formula; space group; system; theory; volume [Å³/atom]; experiment
Bi2Te3-type In₂Te₃; -; +2.25% uniaxial strain along [11-20]; rVV10; 32; unstrained In2Te3 (F-43m): volume = 35.18 Å³/atom (diffraction)
PtTi₃S₈; R3̄m; -; PET-OMat-S+D3(BJ) (machine-learned potential); 19; -
Ge₃S₂Te₄; P3m1; at 3 GPa; r2SCAN+rVV10; 23; -
Bi₂NiGd; P4/nmm; -; PBEsol; 23; -
SnAuNi; F4̄3m; -; SevenNet-0 (machine-learned potential); 20; -
Pb2TiO3F2; P4/nmm; -; r2SCAN; 14; -
Al₈Ru₂Ni₃Rh₃; P4/mmm; -; r2SCAN; 13; -
thiourea phase I (CH₄N₂S); -; at 1 GPa; r2SCAN+D3(BJ); 10; -
SnSi₄C₅; P3m1; -; PET-MAD-S 1.6 (machine-learned potential); 11; -
ZnCdCs₂F₆; Fm3̄m; -; HSE06; 17; -
W₄Te₇S; Pm; +0.75% biaxial strain in the (001) plane; rVV10; 26; -
PtRh₆; C2/m; -0.8% uniaxial strain along [010]; HSE06; 14; -
Ir₇Zr; Fm3̄m; -; GFN1-xTB (tight binding); 16; -
PdLa₄O₇; C2/m; +0.5% uniaxial strain along [001]; HSE06; 15; unstrained PdLa4O7 (C2/m): volume = 15.51 Å³/atom (diffraction)
Sc₈Se₃; R3̄m; -; r2SCAN+rVV10; 23; -
MgCr2Cl6; C2/m; -; rVV10; 22; -